Simulation summary

Ca2FeCrO6 (P21/c)
functional: r2SCAN+U
maximum local moment m_max: 3.88 Bohr magnetons
Js: 0.00 T
magnetic energy difference ΔE = E_other − EFM (lowest-energy other order): -32 meV per magnetic atom

NaPd3 (Pm-3m)
functional: PBE
atomic volume: 16.2 A^3/atom

Li2LuYO4 (Pmc21)
functional: HSE06
calculated minimum direct band gap: 6.30 eV
mass per unit volume: 5.90 g/cc
decomposition energy (negative if stable): 1 meV per atom

NaNiF4 (I4/mcm)
functional: r2SCAN+U
calculated minimum direct band gap: 2.28 eV

Na4SiO4 (P-421c)
functional: PBE
atomic volume: 13.3 A^3/atom
lab value: Na4SiO4 (P-1): volume 12.71 Å³/atom (diffraction)

BaCoO2 (I-42d)
functional: r2SCAN
formation energy per atom: -1.93 eV/atom

rock-salt MnO
functional: r2SCAN+rVV10
maximum local moment m_max: 4.16 Bohr magnetons
Js: 0.00 T
magnetic energy difference ΔE = E_other − EFM (lowest-energy other order): -123.2 meV per magnetic atom
lab value: ordered moment 4.892 μB (for Mn, bulk)

CoO2 (C2/m)
functional: r2SCAN
mass per unit volume: 4.93 g/cc
energy of cohesion: 4.47 eV/atom

LaCuGeSe4 (I-4)
functional: r2SCAN+rVV10
bulk modulus: 50 GPa

Y2Cu2O5 (Pnn2)
functional: r2SCAN
formation energy per atom: -2.46 eV/atom
lab value: Y2Cu2O5 (Pna21): formation enthalpy -2210 kJ/mol (powder, 298.15 K)

P (P63/mmc)
functional: optB86b-vdW
mass per unit volume: 3.45 g/cc
decomposition energy (negative if stable): 144 meV per atom
DOS at the Fermi level: 0.34 per eV per atom
lab value: P (white, I-43m): density 1.823 g/cm³ (given as relative density)

CsNaMnI4 (I222)
functional: a learned potential, on a structure that the potential relaxed and DFT didn't
V_MLIP (MLIP-relaxed geometry, not DFT-relaxed): 44.23 A^3/atom
ΔEf with both energy and relaxation from an ML potential instead of DFT: -1.292 eV/atom
machine-learned force field energy above the hull of competing phases (MLFF-optimised geometry, not optimised by DFT): 48 meV per atom

KLiSnTe2 (Pnma)
functional: r2SCAN+rVV10
mass per unit volume: 4.25 g/cc
energy of cohesion: 3.04 eV/atom

GdMn2GeSi (I4mm)
functional: r2SCAN
shear modulus: 60.6 GPa
Young's modulus: 148 GPa

NaScTi2O6 (R-3)
functional: r2SCAN
mass per unit volume: 3.77 g/cc
decomposition energy (negative if stable): 17 meV per atom
energy of cohesion: 6.42 eV/atom

Mo2ReB2 (P4/mbm)
functional: PBE
total magnetic moment per atom: 0.00 μB/atom

RbMnWBr6 (Pmma)
functional: r2SCAN+U+rVV10
total magnetic moment per atom: 0.89 μB/atom

SnBr2 (Pnma)
functional: G0W0 from r2SCAN (with r2SCAN's spin-orbit coupling added)
calculated lowest direct energy gap at the G0W0 level including spin–orbit interaction: 4.10 eV
calculated offset of the smallest direct gap above the band gap in G0W0 with SOC: 0.09 eV

ScMn2Sn (Fm-3m)
functional: r2SCAN
maximum local moment m_max: 3.63 Bohr magnetons
Js: 0.00 T
spin polarization ratio at the Fermi energy (absolute value): 0.0 %
magnetic energy difference ΔE = E_other − EFM (lowest-energy other order): -21.3 meV per magnetic atom

EuGeO4H2 (I-42d)
functional: r2SCAN
mass per unit volume: 5.38 g/cc
decomposition energy (negative if stable): 27 meV per atom
energy of cohesion: 4.69 eV/atom
DOS at the Fermi level: 0.12 per eV per atom

NbRuIrSi (Cmc21)
functional: r2SCAN
formation energy per atom: -0.67 eV/atom

Li4SnS4 (I-4), compare: structure
functional: PBE
equilibrium volume V0 (GGA-PBE): 22.06 A^3/atom
GGA-PBE formation energy E_form: -1.033 eV/atom

NaPt2Cu3 (P6/mmm)
functional: r2SCAN
shear modulus: 58 GPa
Young's modulus: 152 GPa

Tl2Co2Te2Cl (Cmmm)
functional: r2SCAN+rVV10
formation energy per atom: -0.38 eV/atom

Cs2ThBr6 (P-3m1)
functional: r2SCAN+rVV10
calculated Eg: 4.37 eV

LaCo3Ni2 (P6/mmm)
functional: r2SCAN
formation energy per atom: -0.04 eV/atom

ordered PrZr0.5Ti0.5As (P-4m2)
functional: r2SCAN
mass per unit volume: 6.79 g/cc
decomposition energy (negative if stable): 79 meV per atom
DOS at the Fermi level: 0.37 per eV per atom

CsNiAs (Pnma)
functional: r2SCAN
mass per unit volume: 4.81 g/cc
decomposition energy (negative if stable): 7 meV per atom
energy of cohesion: 3.18 eV/atom
DOS at the Fermi level: 0.37 per eV per atom

AgCuS2 (I-42d)
functional: r2SCAN+rVV10
total magnetic moment per atom: 0.00 μB/atom

Mg3Au (P63/mmc)
functional: r2SCAN
decomposition energy (negative if stable): 16 meV per atom
energy of cohesion: 2.56 eV/atom

Tl3Co4F13 (I4/mmm)
functional: r2SCAN
maximum local moment m_max: 2.86 Bohr magnetons
Js: 0.00 T
magnetic energy difference ΔE = E_other − EFM (lowest-energy other order): -99 meV per magnetic atom

PdPtB (Fdd2)
functional: r2SCAN
shear modulus: 51.9 GPa
Young's modulus: 145 GPa